Crystal & Symmetry & Case & Method & Remark & Volume [Å³ per atom] & observed \\
\hline
Mg2ScWS3O3 & P1, triclinic & - & DFT-PBEsol & - & 15.6 & - \\
RbCdCl3 & P63/mmc, hexagonal & -0.75% biaxial strain in the (10-10) plane & r²SCAN+D3(BJ)-ATM+SOC & - & 28.1 & unstrained RbCdCl3 (Pnma): volume = 26.90 Å³/atom (diffraction) \\
CaIn2Si2 & C2/m & - & DFT-PBEsol & - & 23.6 & - \\
V2CGe & P63/mmc, hexagonal & - & SevenNet-0 (machine-learned potential) & - & 11.9 & - \\
Cd3Hg2S4Te & Imm2, orthorhombic & at 2 GPa & r²SCAN+D4 & - & 26.2 & - \\
cubic perovskite CsCaBr3 & Pm-3m & +1% uniaxial strain along [001] & AM05 & - & 37.5 & - \\
AlGeO3 & P-31m & at 5 GPa & LAK & - & 11.5 & - \\
MoMgZn2 & P4/mmm & - & PET-OMat-S (machine-learned potential) & - & 16.0 & - \\
HfSn2GeO8 & P2/m & - & DFT-PBEsol & - & 11.5 & - \\
Cu2HgSiSTe2Se & Cm, monoclinic & - & PET-OMat-S (machine-learned potential) & - & 25.1 & - \\
Ge3Ga3Sb3Se2S & P31m, trigonal & - & PBEsol+D3(BJ) & doubtful: it relaxed to a cell whose proportions differ from the given one's by over 8% & 24.5 & - \\
Mg3HgS4 & P-43m, cubic & at 2 GPa & PET-MAD-S 1.6 (machine-learned potential) & - & 22.7 & - \\
Cd4SnGeO8 & C2/m, monoclinic & - & DFT-PBEsol & - & 13.3 & - \\
Sc4RhPd3 & P4/mmm, tetragonal & - & r²SCAN+SOC & - & 17.5 & - \\
CsNaMg2As2 & P4mm, tetragonal & - & PET-OMat-S (machine-learned potential) & - & 29.8 & - \\
Ir2Ag & I4/mmm & - & hybrid DFT (HSE06) & - & 15.2 & - \\